Simulation summary

Sc11Ga20ReO48 (space group F222) was studied in DFT-r2SCAN, where its formation energy equals -2.59 eV/atom.

Within DFT-r2SCAN, tetragonal Au$_8$Pd$_4$Sr (space group I4/mmm, no. 139) is found to have a formation energy of -0.28 eV/atom.

Sc2S (space group P4/nmm) was studied in DFT-PBEsol, where its formation energy equals -1.32 eV/atom.

Within r2SCAN+rVV10, tetragonal AlCdAgTe$_3$ (space group P$\bar{4}$, no. 81) is found to have a formation energy of -0.43 eV/atom.

monoclinic HgAg$_2$GeTe$_3$Se (space group Cm, no. 8) was studied in r2SCAN+rVV10, where its formation energy equals -0.12 eV/atom.

tetragonal Ru$_2$Ti$_3$ (space group P4/mmm, no. 123) was studied in DFT-r2SCAN, where its formation energy equals -0.66 eV/atom.

hexagonal Zn$_2$CuCa$_2$P$_3$ (space group P6$_3$/mmc, no. 194) was studied in r2SCANh, where its formation energy equals -0.93 eV/atom.

Within DFT-r2SCAN, Mg2VN3 (space group C2/c) is found to have a formation energy of -1.01 eV/atom.

Within r2SCANh, B20 CrSi is found to have a formation energy of -0.06 eV/atom. When CrSi (P213) is measured, the formation enthalpy is -53.3 kJ/mol (298 K, Knudsen effusion mass spectrometry).

Within r2SCAN+rVV10, cubic In$_{31}$OsP$_{32}$ (space group P$\bar{4}$3m, no. 215) is found to have a formation energy of -0.31 eV/atom.

Within r2SCAN+rVV10, cubic In$_{32}$GeP$_{31}$ (space group P$\bar{4}$3m, no. 215) is found to have a formation energy of -0.33 eV/atom.

Within DFT-r2SCAN, CuZn2InS4 (space group I-4) is found to have a formation energy of -0.81 eV/atom.

orthorhombic Lu$_2$Te$_3$ (space group Fddd, no. 70) was studied in DFT-r2SCAN, where its formation energy equals -1.56 eV/atom.

Within r2SCAN+rVV10, Sc4SiTe3 (space group R-3m) is found to have a formation energy of -1.20 eV/atom.

triclinic SnZn$_8$Mg$_{15}$Se$_{16}$S$_8$ (space group P1, no. 1) was studied in r2SCANh, where its formation energy equals -1.28 eV/atom.

Zr2TaCo2 (space group Immm) was studied in revTPSS, where its formation energy equals -0.24 eV/atom.

hexagonal RbMgCO$_3$F (space group P$\bar{6}$2m, no. 189) was studied in DFT-r2SCAN, where its formation energy equals -2.45 eV/atom.

Within DFT-r2SCAN, monoclinic Rh$_4$Mo$_3$ (space group P2$_1$/m, no. 11) is found to have a formation energy of -0.20 eV/atom.

Within DFT-r2SCAN, rhombohedral Fe$_4$Mn$_4$CaRa$_7$O$_{24}$ (space group R3m, no. 160) is found to have a formation energy of -2.21 eV/atom.

Within r2SCAN+rVV10, In7GaP8 (space group F-43m) is found to have a formation energy of -0.36 eV/atom.

Within r2SCAN+U, Mn(BF4)F (space group Pnma) is found to have a formation energy of -3.03 eV/atom.

Within r2SCAN+rVV10, MnFeCo6 (space group Amm2) is found to have a formation energy of -0.11 eV/atom.

Within DFT-r2SCAN, cubic AlNi$_{27}$Si$_{26}$ (space group Pm$\bar{3}$m, no. 221) is found to have a formation energy of -0.26 eV/atom.

orthorhombic GaNi$_2$Ce (space group Pnma, no. 62) was studied in r2SCAN+rVV10, where its formation energy equals -0.47 eV/atom.

Within DFT-r2SCAN, tetragonal Ir$_5$CrMg$_2$B$_2$ (space group P4/mbm, no. 127) is found to have a formation energy of -0.48 eV/atom.

cubic Al$_2$Lu$_6$C (space group Fm$\bar{3}$m, no. 225) was studied in r2SCAN+rVV10, where its formation energy equals -0.40 eV/atom.

Within r2SCAN+rVV10, monoclinic BaAs$_2$ (space group P2$_1$/m, no. 11) is found to have a formation energy of -0.96 eV/atom.

Within DFT-r2SCAN, hexagonal NbB$_2$ is found to have a formation energy of -0.76 eV/atom. Experimentally, it has a formation enthalpy of -219 kJ/mol (298 K, calorimetry).

Within DFT-r2SCAN, Pb5Bi2S8 (space group Cmcm) is found to have a formation energy of -0.57 eV/atom.

Within r2SCAN+U, tetragonal V$_7$NbSr$_{16}$O$_{32}$ (space group P4/mmm, no. 123) is found to have a formation energy of -3.05 eV/atom.

Within DFT-r2SCAN, orthorhombic NiSc$_3$Ge$_2$ (space group Pnma, no. 62) is found to have a formation energy of -0.84 eV/atom.

Within DFT-r2SCAN, cubic Cu$_6$YO$_8$ (space group Fm$\bar{3}$m, no. 225) is found to have a formation energy of -1.25 eV/atom.